Computed values

With PET-OMat-S (machine-learned potential), we obtain for zinc-blende aluminum nitride a V/N of 11 Å3/atom. Measurements on AlN (P63mc) find a volume of 10.43 Å³/atom (diffraction).
Calculations on Sb₃As₅ in No. 160 with SevenNet-l3i5 (machine-learned potential) yield a V/N of 26 Å3/atom.
With GGA-PBE, we obtain for Li₃In in No. 225 a V/N of 18 Å3/atom.
With PET-OMat-S (machine-learned potential), we obtain for InAl₂P₂As in No. 44 a V/N of 23 Å3/atom.